With DFT (PBE), we obtain for a (11-20) thin film of TaN (about 9 Å thick, with vanadium in place of the outermost tantalum) an average nearest-neighbour interatomic distance of 2.118 angstrom, a thickness d from the bottommost to the topmost atom of 6.977 angstrom and a separation between a replacement atom and the closest atom in the rest of the thin film of 1.977 angstrom.
With DFT-LDA, we obtain for the (001) face of rock salt AgCl (5.4-Å-thick slab) an EA of 4.94 eV. Experimentally, AgCl (Fm-3m) has an electron affinity of 3 eV.
With r2SCAN meta-GGA, we obtain for L12 Fe3Ga (Pm-3m, no. 221) (remark: doubtful: it includes the strain energy of another functional's geometry) an E_form of -0.13 eV per atom.
With PBEsol+D3(BJ), we obtain for Sn4S2TeSe5 (Pm) (remark: doubtful: it includes the strain energy of another functional's geometry) an energy of mixing ΔE_mix (reference states: Sn2SSe3 and Sn2STe3, both in space group P2/m) of 12.43 meV/atom.
With DFT (PBEsol), we obtain for cubic Be4SeS3 (P-43m, no. 215) (remark: doubtful: it includes the strain energy of another functional's geometry) an energy of mixing ΔE_mix (reference states: BeSe and BeS, both in space group F-43m) of 11.44 meV/atom.
With DFT (PBEsol), we obtain for orthorhombic Mg4ZnO5 (Immm, no. 71) (remark: without LO-TO splitting) a maximum zone-center phonon frequency (no LO-TO splitting) of 605 1/cm.
With WC, we obtain for the (001) face of orthorhombic PdSi (Pmmn, no. 59) (15.0-Å-thick slab) (remark: doubtful: it includes the strain energy of another functional's geometry) an E_surf of 1.18 J m-2.
With DFT (PBEsol), we obtain for the (010) face of orthorhombic Ba2Si3Ge (Imm2, no. 44) (4.7-Å-thick slab) a calculated energy gap of 0.00 eV.
Calculations on O substituting for C (next to 3 C and 1 Si) in SiC3 (R3m) (under -0.75% of biaxial strain in the (0001) plane ({111} on the underlying cubic axes), 1 in 21) with DFT (PBEsol) yield a lattice parameter a of 2.799 angstrom, a c lattice constant of 13.96 angstrom, a mean dopant-site bond length (CN = 4) of 1.998 angstrom and a ΔV_atom/V_atom of -0.681 %.
With DFT (PBE), we obtain for a S-on-N substitution (SN) (site 4 of 4) in α-Si3N4 (site fraction 1/16) (remark: doubtful: the moment doesn't fit the electron count, so bands are partly filled on this k-mesh) a cell spin magnetic moment of 0.885 μB and a largest local spin magnetic moment μ_spin of 0.140 μB.
Calculations on the (100) surface of AuTlSe2 (I-4m2) (3.7 Å film) with DFT-LDA (remark: doubtful: the cells may differ in a second way, such as a distortion that only some of them made, so their differences needn't come from the stated change) yield a DOS near EF (about ±0.2 eV) of 1.148 states/eV per atom.
Calculations on a Sc-on-Zr substitution (ScZr) in hexagonal ZrSiC2 (P63mc, no. 186) (+1% biaxial strain in the (0001) plane (indexed on the ordered cell), 12.5% Sc doping) with DFT (PBE) yield a calculated max. energy gap near EF of 0.992 eV and a calculated energy of the lowest unoccupied state relative to the highest occupied state of 0.000 eV.
Calculations on monoclinic GeSiO4 (P21/c, no. 14) with DFT-LDA yield a calculated max. energy gap near EF of 2.864 eV and a calculated energy of the lowest unoccupied state relative to the highest occupied state of 2.864 eV.
Calculations on the (010) face of orthorhombic YNbO4 (Imm2, no. 44) (6.6-Å-thick slab) with r2SCAN meta-GGA yield an average nearest-neighbour interatomic distance of 1.931 angstrom, a distance between the top and bottom atomic planes of the slab of 5.354 angstrom and a shortest nearest-neighbor distance of 1.712 angstrom.
Calculations on the (100) face of tetragonal Sr4As2O (I4/mmm, no. 139) (9.7-Å-thick slab) with r2SCAN meta-GGA yield an ionization potential of 2.64 eV.
With DFT (PBEsol), we obtain for orthorhombic PbGe7 (Pmm2, no. 25) a DOS near EF (about ±0.4 eV) of 0.093 states/eV per atom.
Calculations on a Sb-on-Sn substitution (SbSn) (10-fold site) in rhombohedral Au2CdHfSn2 (R3m, no. 160) (site fraction 1/8) with DFT (PBE) yield a substitution energy of 0.40 eV.
Calculations on a substitutional Ge atom (GeSi) in c-Si (site fraction 1/54) with SevenNet-l3i5 (machine-learned potential) yield a substitution energy of 0.04 eV.
With DFT-LDA, we obtain for hexagonal VMoN2 (P-6m2, no. 187) a DOS near EF (about ±0.2 eV) of 0.378 states/eV per atom and a Fermi velocity averaged over the Fermi surface of 3.845 10⁵ m/s.
With r2SCAN meta-GGA, we obtain for WMoAl10 (P312) a DOS near EF (about ±0.4 eV) of 0.180 states/eV per atom.
Calculations on FeAs2 (Pnnm) with DFT (PBE) yield a lattice parameter a of 5.313 angstrom, a b-axis lattice constant of 6.000 angstrom and a c lattice constant of 2.892 angstrom. In the lab, it shows a = 5.3, b = 5.984, c = 2.882 Å (diffraction, on the paper's own axes).
With PBE+D3(BJ), we obtain for a sheet of Pt4S3Se4Te (Pm) (2 layers) a cleavage energy of 0.72 J m-2.
Calculations on the (11-20) face of hexagonal CaIn2P2 (P63/mmc, no. 194) (4.0-Å-thick slab) with SevenNet-0+D3(BJ) (machine-learned potential) yield an E_surf of 0.84 J m-2.
Calculations on monoclinic IrRh2Al3 (C2/m, no. 12) with DFT-LDA yield a lattice parameter a of 4.185 angstrom, a b-axis lattice constant of 12.57 angstrom and a c lattice constant of 2.964 angstrom.